DFT results

compound, symmetry, case, functional, remark, result, observed
tetragonal WAu4, "I4/m, #87", uniaxial [100] strain of +2%, EAM (force field), -, E_strained − E_unstrained 1.034 meV atom⁻¹; uniaxial stress (tension positive) 0.984 GPa, -
tetragonal Cs2CrClBr5, "I4mm, #107", "(001) biaxial strain, ε = +2.4%", r2SCAN, -, εzz (z normal to the (001) plane) -3.123 %, -
orthorhombic HfZrLiCuSn4, "Pmm2, #25", -, r2SCAN, -, R(589 nm) 52.42 %; refractive index at 589 nm 3.465; absorption index k at 589 nm 3.032; refractive index at 193 nm 1.153; absorption index k at 193 nm 2.588, -
monoclinic Mg2Pd5Ag3Au2, "Cm, #8", at 2.5 GPa, r2SCAN, -, volume 16 A^3/atom, -
Mn2Ni3Ge, P63/mmc, -, HSE06, -, volume 13 A^3/atom, -
cubic KTaO3, -, -, vdW-DF2, -, volume 14 A^3/atom, "volume 12.69 Å³/atom (298 K, diffraction)"
hexagonal CuZnAs, "P63mc, #186", "(11-20) biaxial strain, ε = -1.5%", SCAN+rVV10, -, electronic DOS in a window of about ±0.2 eV centered on the Fermi energy 0.062 states/eV per atom, -
ScVIr6, P4/mmm, -, PET-OMat-S (machine-learned potential), -, frequency of the lowest Γ-point optical mode (negative values denote imaginary frequencies) 117.3 1/cm, -
Mg2HgSe3, C2/m, -, PBEsol, -, electronic DOS in a window of about ±0.4 eV centered on the Fermi energy 0.223 states/eV per atom, -
tetragonal Mn4Co3Fe, "P4/mmm, #123", -, PBEsol, -, calculated band-gap energy 0.0 eV, -
orthorhombic Hf3PO, "Cmcm, #63", -, HSE06, -, electronic DOS in a window of about ±0.2 eV centered on the Fermi energy 0.396 states/eV per atom, -
rhombohedral Mn2Sb3, "R-3c, #167", -, PBEsol+DMFT, -, largest screened d-shell local moment in the paramagnetic phase 1.638 Bohr magnetons; largest instantaneous d-shell magnetic moment 2.467 Bohr magnetons; quasiparticle mass enhancement 1/Z 3.472, -
L12 TiCo3, -, -, SevenNet-l3i5 (machine-learned potential), -, bulk modulus 141 GPa, -
orthorhombic MgNi2, "Pnma, #62", -, PBEsol, without LO-TO splitting, maximum zone-center phonon frequency (no LO-TO splitting) 365 1/cm, -
tetragonal MnNi5Ga4, "P4/mmm, #123", using the MnNi5Al4 cell parameters, r2SCAN, -, electronic DOS in a window of about ±0.2 eV centered on the Fermi energy 0.465 states/eV per atom; spin polarisation near the Fermi level -14.49 %; largest on-site spin moment 3.622 Bohr magnetons, -
trigonal Yb2O2S, "P-3m1, #164", at 3 GPa, r2SCAN-L, 4f levels left out, directional harmonic mean hole mass ⟨1/mh*⟩⁻¹ 1.010 m_e, -
tetragonal Hf2CoIn, "P4/mmm, #123", "AFM, alternating (001) planes", PBEsol, -, electronic DOS in a window of about ±0.4 eV centered on the Fermi energy 0.936 states/eV per atom; largest on-site spin moment 0.728 Bohr magnetons; energy relative to the ferromagnetically initialized state -1.21 meV per Co atom, -
HfH2S2, C2/m, -, r2SCAN+D3(BJ), -, Hill shear modulus 14.83 GPa; aggregate Young's modulus Y (VRH) 35.81 GPa; Poisson's ratio (Voigt–Reuss–Hill average) 0.208, -
triclinic C9H7P3, "P-1, #2", using the C9H7As3 cell parameters, rVV10, -, mean nearest-neighbour distance 1.245 angstrom; avg. 1NN shell distance (P site) 1.720 angstrom, -
Fe2Co7Pt3, Cm, -3% biaxial strain in the (001) plane, PET-OMat-S (machine-learned potential), -, volume 12 A^3/atom, -
trigonal CaSn2S3, "P-3m1, #164", -, OFR2, -, conduction-band effective mass 0.22 m_e, -
antiperovskite Ba3SnO, "Pm-3m, #221", "(110) biaxial strain, ε = +3.6%", mBEEF, -, E_strained − E_unstrained 19.01 meV atom⁻¹; mean in-plane stress σ∥ (positive = tensile) 2.638 GPa, -
hexagonal UNiGa, "P-62m, #189", -, HSE06, doubtful: it relaxed to a cell whose proportions differ from the given one's by over 8%, E_f -0.6 eV/atom, -
Cs2NaMnH6, P-3m1, "+3% biaxial strain in the (0001) plane, other dimensions held", B1WC, -, net magnetization 0.2 μ_B/atom, -